DFT results

revPBE+D3 gives tetragonal MoNa3O4Cl (space group P4/nmm, no. 129) (remark: D3 may have made this false) a unit-cell edge length a of 7.504 Å and a cell length c of 5.319 Å. Experimentally, it has a = 7.494, c = 5.341 Å (296 K, diffraction).
HSEsol predicts that CeB4 (space group P4/mbm) has a unit-cell edge length a of 7.194 Å and a cell length c of 4.094 Å. In the lab, it shows a = 7.208, c = 4.091 Å.
rVV10 gives rocksalt rubidium bromide (remark: without LO-TO splitting) a highest optical phonon frequency at Γ of 96 cm⁻¹. Measurements on RbBr (Fm-3m) find a highest zone-centre phonon of 88 cm⁻¹ (film, far-infrared transmission).
PBEsol gives orthorhombic Cu3Bi6S10I (space group Pnma, no. 62) a unit-cell edge length a of 17.258 Å, a lattice parameter b of 3.962 Å and a cell length c of 27.086 Å. In experiments on Cu3Bi6S10I (Pnma), a = 17.476, b = 4.008, c = 27.391 Å (296 K, diffraction, on the paper's own axes).
BEEF-vdW gives DyNiSb (space group F-43m) a unit-cell edge length a of 6.383 Å. In the lab, DyNiSb (F-43m) shows a = 6.308 Å (diffraction).
r2SCAN+rVV10 gives hexagonal chromium gallium carbide (space group P6_3/mmc, no. 194) (remark: in its own antiferromagnetic order) a magnetic moment per atom of 0.00 Bohr magnetons per atom.
LDA gives CsCl-type cesium iodide a G_iso of 10.1 GPa, an aggregate Young's modulus of 25.3 GPa, an effective isotropic Poisson ratio of 0.252, an elastic constant C11 of 29.7 GPa, an elastic constant C12 of 10.6 GPa and an elastic constant C13 of 10.6 GPa. In experiments on it, the shear modulus is 7.3 GPa (CsCl type), the Young's modulus is 18 GPa (cubic, polycrystal, 293 K), the Poisson's ratio is 0.26 (CsCl type), the C11 is 24.46 GPa (CsCl type, single crystal, 298 K) and the C12 is 6.5 GPa (CsCl type).
revTPSS predicts that cubic zinc telluride (space group F-43m, no. 216) has a unit-cell edge length a of 6.110 Å. When ZnTe (F-43m) is measured, a = 6.1 Å (bulk).